Simulation summary

Task: estimate the PET-OMat-S (machine-learned potential) result for Ru<sub>2</sub>AgCu<sub>5</sub> (space group P3m1, No. 156).
Answer: formation energy 0.23 eV/atom

Task: estimate the rev-vdW-DF2 result for SrCuGe (space group P6<sub>3</sub>/mmc, No. 194).
Answer: density of states within about 0.2 eV of the Fermi level 0.784 states/eV per atom

When PuOs2 (Fd-3m) is measured, the volume is 17.79 Å³/atom (diffraction).
Task: estimate the r²SCAN result for C14 PuOs<sub>2</sub> (remark: doubtful).
Answer: volume 18.0 Å³/atom

Q: What does rMS-RPBEl give for Ti<sub>3</sub>Co<sub>4</sub>Rh (space group R-3m, No. 166)?
A: The density of states within about 0.2 eV of the Fermi level is 0.748 states/eV per atom.